Calculated properties

Q: What does GGA-PBEsol give for Cs₂AgTaSe₄ (space group Fddd, no. 70)?
A: The atomic volume is 34.1 A^3/atom.

Task: estimate the GGA-PBEsol result for TiCoMo (space group Imma, no. 74).
Answer: lowest optical-branch frequency at the BZ center (negative for an imaginary mode) 59.21 cm-1

Q: What does PBEsol+D3(BJ)-ATM give for Ta2O5 (space group Cmmm) (+3% shear strain between [001] and [100])?
A: The calculated direct gap E_g,dir is 2.716 eV.
As measured, unstrained Ta2O5 (Amm2) has a band gap of 4.0 eV (powder, diffuse reflectance).

Task: estimate the PBEsol+D3(BJ) result for Zn₃InAlSe₆ (space group R3, no. 146) (remark: doubtful: it includes the strain energy of another functional's geometry).
Answer: ΔE_f -0.58 eV per atom

Task: estimate the LDA result for ordered ZnGa₁.₅Al₀.₅O₄ (space group R3̄m, no. 166) (remark: doubtful: it includes the strain energy of another functional's geometry).
Answer: ΔE_f -2.32 eV per atom

Task: estimate the PET-MAD-S 1.6+D3(BJ) (machine-learned potential) result for CaSbS2Br (space group C2/m).
Answer: atomic volume 26.6 A^3/atom

Task: estimate the HSE result for InAuSb2 (space group Pmm2).
Answer: atomic volume 24.9 A^3/atom

Task: estimate the DD-RSH-CAM result for Sr2IrH5 (space group I4mm) (+2.4% uniaxial strain along [001]).
Answer: calculated E_gap 1.57 eV

Q: What does r²SCAN give for ZnAlSbTe (space group R3m, no. 160)?
A: The ΔE_f is -0.41 eV per atom.

Q: What does r²SCAN give for BGa₄P₄Sb (space group R3m, no. 160)?
A: The lowest optical-branch frequency at the BZ center (negative for an imaginary mode) is 43.76 cm-1.

Q: What does r²SCAN give for Ag₂AuAsSe₄ (space group I4̄, no. 82) (remark: without LO-TO splitting)?
A: The top zone-centre optical mode is 239 cm-1.

Q: What does r²SCAN give for calcium squarate (space group I4₁/amd, no. 141)?
A: The lattice parameter a is 6.899 Å, the unit cell dimension c is 10.21 Å, the ρ is 2.079 g cm⁻³ and the mean distance to the closest neighbouring atom is 1.366 Å.
When CaC4O4 (I41/amd) is measured, a = 6.878, c = 10.201 Å (SrADC type, tetragonal, 300 K, X-ray diffraction).

Q: What does r²SCAN give for ordered In₀.₆Ga₀.₄P₀.₄Sb₀.₆ (space group C2, no. 5) (+1.6% equibiaxial strain in (010))?
A: The atomic volume is 29.0 A^3/atom.

Task: estimate the HSE result for Ag2PtCuAl2 (space group C2) (remark: without LO-TO splitting).
Answer: top zone-centre optical mode 442 cm-1

Task: estimate the PBEsol+D3(BJ) result for lead tetrachloride (space group I4̄2m, no. 121) (at 4.5 GPa) (remark: without LO-TO splitting).
Answer: top zone-centre optical mode 345 cm-1

Task: estimate the vdW-DF3-opt2 result for NaMg₂AlS₄ (space group I4̄2m, no. 121).
Answer: calculated E_gap 3.25 eV